Calculated properties

VMnCoGa (space group P4̄3m); DFT-PBE; net spin moment: 0.0 μB/atom [observed: VMnCoGa (alloy, Fm-3m): saturation moment per atom = 0.0925 μB (5 K, magnetization)]
MnCuCd₂ (space group P4/mmm), (001) in-plane biaxial strain of +1.2%; DFT (LDA); net spin moment: 1.0 μB/atom
KNaCo4Se4 (space group C2/m), +0.75% biaxial strain in the (001) plane; DFT-PBE; net spin moment: 0.4 μB/atom
EuRh₂SiP (space group I4/mmm); PBE+U; net spin moment: 0.0 μB/atom
VBrCl (space group Cm); PBE+D3(BJ); net spin moment: 0.0 μB/atom
MnNi2Cu2 (space group I4/mmm); DFT-PBE; net spin moment: 0.8 μB/atom
MnFeNi6 (space group P4/mmm), -1.2% biaxial strain in the (001) plane; DFT-PBE; net spin moment: 1.2 μB/atom
O3-NaCrO₂, -1% [11̄00] uniaxial strain; DFT (LDA) (remark: not the ground state); net spin moment: 0.8 μB/atom